Calculated properties

At the DFT-LDA level, orthorhombic Au₂PbPAs (Amm2) (remark: doubtful: it includes the strain energy of another functional's geometry) shows a formation enthalpy of 0.0 eV atom⁻¹. According to revPBE, PbTiO2S (Pmm2) (remark: doubtful: it includes the strain energy of another functional's geometry) has a formation enthalpy of -1.6 eV atom⁻¹. According to r²SCAN, Au (Fm-3m) has a K_0 of 155 GPa. As measured, Au (Fm-3m) has a bulk modulus of 167 GPa (fcc, ultrasonic). According to SevenNet-l3i5 (machine-learned potential), B3P2N (Cmc21) (remark: doubtful: it relaxed to a cell whose proportions differ from the given one's by over 8%) has a K_0 of 177 GPa. According to PET-OMAD-S (machine-learned potential), hexagonal calcium copper phosphide CaCuP (P6₃/mmc) (+3% uniaxial strain along [0001]) has an E(ε) − E(0) of 3.811 meV/atom and a uniaxial stress (+ tensile, − compressive) of 2.324 GPa. According to HSE06@PBE, orthorhombic ordered Ge₀.₅Si₀.₅O₂ (Cmmm) (-1% uniaxial strain along [001]) has a theoretical bandgap energy of 5.0 eV. At the MEAM (force field) level, rhombohedral intermetallic PdNi (R3̄m) (-2% biaxial strain in the (0001) plane) shows an average volume per atom of 13 Å3/atom. At the PBE+U level, monoclinic lithium vanadium fluoride LiVF₆ (P2₁/c) shows a formation enthalpy of -3.0 eV atom⁻¹. According to DFT-LDA, PbO (Pmn21) (on the lattice of SnO) has a min. optical phonon freq. at Γ (imag. as negative) of 67.08 cm^-1. At the MACE-MPA-0 (machine-learned potential) level, monoclinic ordered WGe₀.₂₅Si₁.₇₅ (Pm) (-0.8% biaxial strain in the (001) plane) shows an E(ε) − E(0) of 3.534 meV/atom and a mean biaxial stress (tension positive) of -5.235 GPa. At the r²SCAN level, trigonal Sn₂Pb₄C₃Ge₃ (P3m1) shows a cell length a of 3.643 Å, a unit-cell edge length c of 24.77 Å, a crystal density of 7.700 g/cc and an average nearest-neighbor distance of 2.503 Å. According to PBE0, hexagonal Li₆PBi (P6̄m2) has a theoretical lowest direct band-gap energy E_dir of 2.298 eV. According to GGA-PBEsol, cubic intermetallic Mg₃Y₂Bi₄ (P4̄3m) has a harmonic average of the effective mass of holes over crystal directions of 0.313 m_0. At the DFT-LDA level, trigonal titanium molybdenum chromium nitride TiMo₄Cr₃N₈ (P3m1) (-4.5% biaxial strain in the (0001) plane) shows a theoretical bandgap energy of 0.0 eV. At the GGA-PBE level, Ta2VC3 (Immm) (+2.4% biaxial strain in the (100) plane) shows a mean density of states in a window of roughly ±0.2 eV centred on E_F of 0.446 states/eV per atom. At the PET-MAD-S 1.6 (machine-learned potential) level, a free-standing 2D crystal of tantalum sulfide TaS₂ (+1.6% biaxial strain in its plane) shows a min. optical phonon freq. at Γ (imag. as negative) of 211.8 cm^-1. According to SevenNet-0 (machine-learned potential), tetragonal yttrium scandium nitride YScN₂ (P4/mmm) has a formation enthalpy of -1.8 eV atom⁻¹. At the PET-MAD-S 1.6 (machine-learned potential) level, Sn3CGe2 (Cm) shows an average volume per atom of 24 Å3/atom. According to GGA-PBEsol, gamma-Ca₂SiO₄ (Pnma) (+2.4% biaxial strain in the (010) plane) has an average volume per atom of 14 Å3/atom. Experiment gives unstrained Ca2SiO4 (Pnma) a volume of 13.72 Å³/atom (diffraction). According to GGA-PBE, Ni3Zn2Al (P4/mmm) has an average volume per atom of 12 Å3/atom. At the GGA-PBEsol level, monoclinic ordered Sn₀.₂₅Ge₀.₇₅O₂ (C2/m) shows a formation enthalpy of -1.8 eV atom⁻¹. According to GGA-PBEsol, hexagonal Ga₃N₂P (P6₃mc) (at 3 GPa) has a mean density of states in a window of roughly ±0.4 eV centred on E_F of 0.067 states/eV per atom. According to AM05, rhombohedral ordered PbZr₀.₅Ti₀.₅O₃ (R3m) has a harmonic average of the effective mass of holes over crystal directions of 0.622 m_0. According to r²SCAN, In4Ga2As3Sb3 (C2) (+2.4% uniaxial strain along [001]) has a cell length a of 18.32 Å, a unit-cell parameter b of 6.168 Å, a unit-cell edge length c of 6.332 Å, a crystal density of 5.516 g/cc, an average nearest-neighbor distance of 2.596 Å and a minimum first-shell coordination distance d_min of Ga of 2.498 Å.